Simulation summary

PBEsol gives Tl8SeS4Te3 (space group Cmm2, No. 35) a calculated band gap Eg of 0.00 eV.
SevenNet-l3i5 (machine-learned potential) predicts that Ni2FeO3 (space group P-3m1, No. 164) (remark: not the ground state) has a cell volume per atom of 9.8 A^3/atom.
PBEsol predicts that In3ScB3 (space group R3m, No. 160) (+3% biaxial strain parallel to (0001)) has a lattice strain perpendicular to the (0001) planes of -2.402 %.
PBEsol predicts that Cu2S (space group I4_1/amd, No. 141) has a near-Fermi-level density of states (DOS, window half-width ≈ 0.2 eV) of 0.062 states/eV per atom.
PBEsol gives TiSi2C2Sn (space group P3m1, No. 156) a cell volume per atom of 15.0 A^3/atom.
MACE-MPA-0 (machine-learned potential) gives glaserite-type NaK3Se2O8 (under uniaxial strain of +3% in the [1-100] direction) a cell volume per atom of 17.2 A^3/atom. As measured, unstrained NaK3Se2O8 (P-3m1) has a volume of 16.29 Å³/atom (diffraction).
PET-OMAD-S (machine-learned potential) predicts that Hf2SSe2Te (space group P3m1, No. 156) (P3m1 chemical order, 30% hetero-pairs) (remark: doubtful: it includes the strain energy of another functional's geometry) has a heat of formation of -1.26 eV per atom.
HSE06@PBE gives GaInSe2 (space group P6_3mc, No. 186) (ε_biax = -1.5% in the (0001) plane, all other strains zero) a calculated minimum direct energy gap of 1.377 eV.